Simulation summary

Calculations on Ag2ClF2 in Fddd with DFT-PBEsol (remark: without LO-TO splitting) yield a highest phonon wavenumber at q = 0 (without LO–TO splitting) of 357 1/cm. With hybrid DFT (HSE06), we obtain for the (110) surface of Sc2ZrPd3 in P4/mmm (9.1 Å film) a D(E) averaged from about 0.2 eV below to about 0.2 eV above EF of 0.530 states/eV per atom. Calculations on EuCd2Sb2(10-11) in P-3m1 (t_film = 10.7 Å) with hybrid DFT (HSE06) yield a magnetization M of 1.40 μB/atom. Calculations on In5Al2SiSb6 in P1 (dopants on nearby sites) with hybrid DFT (HSE06) (remark: doubtful) yield a calculated widest gap in the density of states around EF of 0.740 eV. With DFT-PBEsol, we obtain for AlPt13Pd2 in Amm2 (middle dopant–dopant configuration) a D(E) averaged from about 0.4 eV below to about 0.4 eV above EF of 1.277 states/eV per atom. With hybrid DFT (HSE06), we obtain for zinc-blende BePo a K0 of 52 GPa. With r²SCAN+D3(BJ)-ATM+SOC, we obtain for a neutral vacancy on the Cu sublattice (site 1 of 7) in Cu14ZnGe in Amm2 (calculated in a cell of 48 atoms) a D(E) averaged from about 0.4 eV below to about 0.4 eV above EF of 0.302 states/eV per atom. With DD-RSH-CAM, we obtain for an Ag dopant on a Si site in Ba3SiO5 in I4/mcm (substitution level 1/4) a calculated widest gap in the density of states around EF of 2.456 eV, a calculated energy gap between occupied and unoccupied states of 2.137 eV, a total magnetization of the cell of 1 μ_B and a max. atomic spin moment ms of 0.857 μ_B. Calculations on CoPd8 in I4/mmm with MACE-MPA-0 (machine-learned potential) yield an elastic stiffness constant C44 of 87.87 GPa, a polycrystalline Poisson's ratio ν (Hill average) of 0.337, a longitudinal sound speed in the polycrystalline material of 4.521 km/s, a vt (polycrystal) of 2.240 km/s and a θD^el of 303.2 K. With DFT (r2SCAN), we obtain for Ti3Bi in I4/mcm a formation energy per atom of -0.14 eV/atom. With DFT (LDA), we obtain for CaIr2B2(010) in Fddd (t_film = 4.6 Å) (remark: doubtful: it includes the strain energy of another functional's geometry) a surface formation energy of 2.13 J m-2. Calculations on Ba2Pt6GeAs(11-20) in R-3m (t_film = 10.0 Å) with HSEsol yield a calculated band gap of 0.00 eV. Calculations on Mg2Cd3S3Te2 in R3m with SCAN+rVV10 yield an average electron effective mass of 0.17 m_e. With rVV10, we obtain for MoTe2 in P-6m2 a V/N of 27.3 Å³/atom. In the lab, MoTe2 (P63/mmc) shows a volume of 24.96 Å³/atom (diffraction). Calculations on the (110) surface of NbPd in P4/mmm (7.9 Å film) with DFT (r2SCAN) yield a vacuum work function of 4.24 eV. With DFT-PBEsol, we obtain for a F dopant on an O site (site 2 of 3) in Pd4AgO8 in C2/m (substitution level 1/16) a D(E) averaged from about 0.4 eV below to about 0.4 eV above EF of 0.392 states/eV per atom. With DFT-PBEsol, we obtain for the (11-20) surface of BaNiSn2 in R-3m (8.7 Å film) a vacuum work function of 3.44 eV. With hybrid DFT (HSE06), we obtain for MgCuZn2Se4(100) in I-42m (t_film = 11.2 Å) a calculated band gap of 2.13 eV. With BEEF-vdW, we obtain for Cd substituting for Ti (next to 10 Pd and 4 Ti) in Ti3Pd5 in P4/mmm (1 in 12) (remark: doubtful: it includes the strain energy of another functional's geometry) a substitution energy of 1.19 eV. Calculations on zincblende MgSe with DD-PBE0 yield a calculated band gap of 4.00 eV. Experimentally, MgSe (F-43m) has a band gap of 4.0 eV (zincblende). With OFR2, we obtain for a neutral Sn interstitial in Y4InSnC2 in P-6m2 (32-atom cell, from the pure elements) (remark: doubtful: it includes the strain energy of another functional's geometry) a defect formation energy of -1.15 eV. Calculations on TaPt2Ni(100) in Pmmn (t_film = 11.0 Å) with SG4 (remark: doubtful: it includes the strain energy of another functional's geometry) yield a surface formation energy of 2.40 J m-2. With DFT (r2SCAN), we obtain for a neutral S vacancy (site 1 of 2) in Ge7S2SeTe4 in Cm (42-atom cell, from the pure elements) (remark: doubtful: it includes the strain energy of another functional's geometry) a defect formation energy of 2.09 eV. Calculations on NpH2 in Fm-3m with DFT (r2SCAN) (remark: not the ground state; doubtful: the cells may be in different spin or electronic states, so their differences needn't come from the stated change) yield a magnetization M of 1.26 μB/atom. Calculations on Ti3S(110) in Cmcm (t_film = 9.4 Å) with PBEsol+DMFT yield a calculated band gap of 0.00 eV. Measurements on bulk Ti3S (phase not stated) find a band gap of 0 eV (metallic, no gap). Calculations on Hg5BiTe6 in P1 (dopants on nearby sites) with DFT-PBEsol yield a closest separation of the Bi atom pair of 4.438 Å. With MACE-MPA-0 (machine-learned potential), we obtain for InPd4Sb3 in Imm2 an isotropic shear modulus μ (Hill approximation) of 25.42 GPa, an E_VRH of 69.91 GPa, a polycrystalline Poisson's ratio ν (Hill average) of 0.375, a longitudinal sound speed in the polycrystalline material of 3.764 km/s, a vt (polycrystal) of 1.683 km/s and a θD^el of 205.1 K. With mTASK, we obtain for LiC2HO2(110) in P-1 (t_film = 8.9 Å) a conduction band minimum below the vacuum level of 2.59 eV. Calculations on a neutral Fe antisite on the Cu site in Ba3Cu2Fe2O5Se2 in I4/mmm (28 atoms per supercell, pure elements as reference) with hybrid DFT (HSE06) (remark: not the ground state; doubtful: it includes the strain energy of another functional's geometry) yield a defect formation energy of 0.44 eV. Calculations on LaZrPd2 in P4/mmm with PET-OMat-S (machine-learned potential) yield an elastic stiffness constant C44 of 13.80 GPa, a polycrystalline Poisson's ratio ν (Hill average) of 0.391, a longitudinal sound speed in the polycrystalline material of 3.650 km/s, a vt (polycrystal) of 1.543 km/s and a θD^el of 186.1 K. Calculations on a Sb dopant on a Se site in Ag3AuSe2 in I4132 (substitution level 1/8) with DFT-PBEsol yield a substitution energy of 0.66 eV. With DFT (LDA), we obtain for the (001) surface of YCu4 in I4/mmm (8.9 Å film) (remark: doubtful: it includes the strain energy of another functional's geometry) a surface formation energy of 1.42 J m-2.